- Cu2 O2 Sr1 (#141): SCAN cell parameter a 5.434 angstrom, c 9.787 angstrom [experimental value: a = 5.469, c = 9.826 Å (powder)]
- Fe2Mo3O8 (P63mc): r2SCAN cell parameter a 5.772 angstrom, c 9.926 angstrom [experimental value: a = 5.773, c = 10.054 Å (hexagonal kamiokite, paramagnetic, 300 K, powder X-ray diffraction refinement)]